First-principles data

Compound & Symmetry & Case & Theory & Result & lab value \\
\hline
CuPbO$_{2}$ & Imma, orthorhombic & - & r2SCAN+U & ΔE$_{f}$ -1.03 eV per atom & - \\
Sn$_{3}$Tl$_{5}$La$_{2}$(010) slab & Cmmm, orthorhombic & - & DFT-r2SCAN & surface energy σ 0.35 J m-2 & - \\
Ti$_{4}$GaGe$_{3}$Te$_{4}$ & P$\bar{4}$2m, tetragonal & - & DFT-r2SCAN & ρ 7.01 g/cc; energy relative to competing phases 65 meV atom⁻¹; cohesive energy of the solid 4.12 eV per atom; Fermi-level density of states 0.37 per eV per atom & - \\
Mn$_{3}$Bi$_{2}$YO$_{11}$ & Pn$\bar{3}$, cubic & - & DFT-r2SCAN & largest atomic magnetic moment 2.42 μ_B; magnetization 0.50 T; abs(P(E$_{F}$)) 100 %; energy of the lowest non-ferromagnetic order relative to the ferromagnetic state 31 meV per magnetic atom & - \\
V$_{5}$Na$_{3}$O$_{14}$ & P1, triclinic & - & DFT-r2SCAN & ρ 2.75 g/cc; cohesive energy of the solid 5.49 eV per atom & - \\
In$_{2}$Th$_{9}$As$_{8}$ & R$\bar{3}$m, rhombohedral & - & DFT-r2SCAN & ΔE$_{f}$ -1.38 eV per atom & - \\
Ti$_{3}$HfC$_{3}$N & P2$_{1}$/m, monoclinic & - & DFT-r2SCAN & bulk modulus B$_{0}$ 261 GPa & - \\
SnCdP$_{2}$ chalcopyrite & - & - & r2SCAN+rVV10 & average volume per atom 25.2 Å³/atom & - \\
Al$_{3}$ScN$_{4}$ & Cmmm, orthorhombic & Cu interstitial defect & the study of a defect (r2SCAN, against HSE06's band edges) & defect formation energy (DFE) with E$_{F}$ at the center of the band gap, under defect-favoring growth conditions 5.16 eV; E$_{f}$(Cu_i) at E$_{F}$ = E$_{VBM}$ + E$_{g}$/2 with μ_Cu at its elemental value 5.16 eV & - \\
TaBa$_{6}$KSi$_{6}$F$_{42}$ & R$\bar{3}$, rhombohedral & - & DFT-r2SCAN & average volume per atom 13.2 Å³/atom & - \\
Zr$_{2}$NaN$_{3}$(101) slab & I4/mmm, tetragonal & - & DFT-r2SCAN & surface energy σ 1.13 J m-2 & - \\
VCr$_{2}$C$_{2}$H & P$\bar{3}$m1, trigonal & - & DFT-PBEsol & ΔE$_{f}$ -0.33 eV per atom & - \\
AlMgSbTe & Pmn2$_{1}$, orthorhombic & Al-site Zn & r2SCAN+rVV10, against HSE06's band edges & ionisation energy of the Zn acceptor (E$_{A}$ − E$_{VBM}$) 0.39 eV; depth of the deepest CTL from the closest band edge 0.39 eV & - \\
Ca$_{3}$Rb$_{2}$Si$_{4}$Te$_{4}$O$_{24}$ & R$\bar{3}$, rhombohedral & - & r2SCAN+rVV10 & average volume per atom 13.3 Å³/atom & - \\
Re$_{4}$W$_{2}$NbTa$_{3}$(101) slab & I4/mmm, tetragonal & - & DFT-r2SCAN & surface energy σ 3.50 J m-2 & - \\
Cu$_{2}$BaTe$_{2}$ & I4/mmm, tetragonal & - & DFT-r2SCAN & ΔE$_{f}$ -0.81 eV per atom & - \\
ScAl2Se4 & P-3m1 & - & r2SCAN+rVV10 & ΔE$_{f}$ -1.22 eV per atom & - \\
Mo$_{6}$K$_{2}$N$_{9}$ & P$\bar{6}$2m, hexagonal & - & DFT-r2SCAN & shear modulus G 87 GPa; modulus of elasticity 224 GPa & - \\
Ta$_{3}$AcO$_{9}$ & Pnma, orthorhombic & - & DFT-HSE06 & calculated smallest direct band-gap energy E$_{g}$,dir 4.30 eV & - \\
Au$_{3}$Ca$_{8}$Si$_{12}$ & P2, monoclinic & - & DFT-r2SCAN & net spin moment 0.00 μ_B/atom & - \\
Ga$_{3}$Ni$_{2}$Li$_{2}$ & R$\bar{3}$m, rhombohedral & - & RPA on RPBE's orbitals, for r2SCAN's lowest face & surface formation energy calculated within the random-phase approximation (RPA) 0.89 J m-2 & - \\
PbS & P$\bar{6}$m2, hexagonal & - & r2SCAN, with faces that a learned potential relaxed and DFT didn't & formation energy of a 5 nm nanoparticle from MLIP-relaxed slabs (no DFT relaxation) -0.523 eV per atom & - \\
Sn$_{2}$Cs$_{2}$O$_{3}$ & I2$_{1}$3, cubic & - & DFT-r2SCAN & average volume per atom 26.2 Å³/atom & Sn2Cs2O3 (Pnma): volume = 26.63 Å³/atom (diffraction) \\
NiHf & Pnma, orthorhombic & - & DFT-r2SCAN & bulk modulus B$_{0}$ 161 GPa & - \\